DFT results

crystal  space group  case  functional  atomic volume [Å3/atom]  measured
orthorhombic GaH3  Immm  -  rev-vdW-DF2  9.3  -
tetragonal Sc2Sr3O6  I4/mmm  -  PBEsol  14.8  -
rhombohedral TlLi2AsCl6  R-3  -  r²SCAN  26.8  -
rhombohedral AlGa2ScN4  R-3m  -  PBEsol  9.6  -
LiAgB2S4  I-4  -  r²SCAN  15.5  -
rhombohedral MnCaF6  R-3m  -  HSE06  11.8  -
tetragonal CdP2  I4122  -  LDA  20.9  CdP2 (Pna21): volume = 23.07 Å³/atom (diffraction)
cubic InCu2Hf  Fm-3m  -  PET-MAD-S 1.6 (machine-learned potential)  16.0  -
MgAl2GeN4  I-42m  -  PBEsol  11.1  -
trigonal AlPGeS  P3m1  -  r2SCAN+D3(BJ)  21.9  -
corundum-type V2O3  -  -  r²SCAN  10.0  volume = 9.86 Å³/atom (diffraction)
BaSrGa2Si2  Pmm2  -  HSE06  25.4  -
tetragonal SnGa2MgN4  I-42m  -  PET-OMat-S (machine-learned potential)  13.0  -
monoclinic ZrHf2Se6  Cm  -  mBEEF  26.3  -
monoclinic Al4AgCuSr2Si2  C2  -  r²SCAN  20.1  -
tetragonal Ta2SrK2O7  I4/mmm  at 9 GPa  PET-OMAD-S (machine-learned potential)  13.3  Ta2SrK2O7 (I4/mmm) at ambient pressure: volume = 14.42 Å³/atom (diffraction)
Li2AgPSe4  I-42m  -  SevenNet-0 (machine-learned potential)  24.3  -
zinc-blende BP  -  +2% uniaxial strain along [110]  PBEsol  11.7  unstrained BP (F-43m): volume = 11.77 Å³/atom (diffraction)
double perovskite Ba2ScNbO6  Fm-3m  -  optB88-vdW  14.2  -
monoclinic TiNi  P21/m  +2% uniaxial strain along [100]  PBEsol  13.3  unstrained TiNi (P21/m): volume = 13.70 Å³/atom (diffraction)
tetragonal CdSiN2  I-42d  at 6 GPa  r2SCAN+D4  11.4  -
tetragonal Hg3CdS4  I-42m  -  PET-OMat-S+D3(BJ) (machine-learned potential)  25.8  -
hexagonal Al3PdSr3Ge2  P-62m  -  r2SCAN+SOC  23.1  -
monoclinic Bi2TeSe2  C2/m  -  BEEF-vdW  33.8  Bi2TeSe2 (R-3m): volume = 29.43 Å³/atom (diffraction)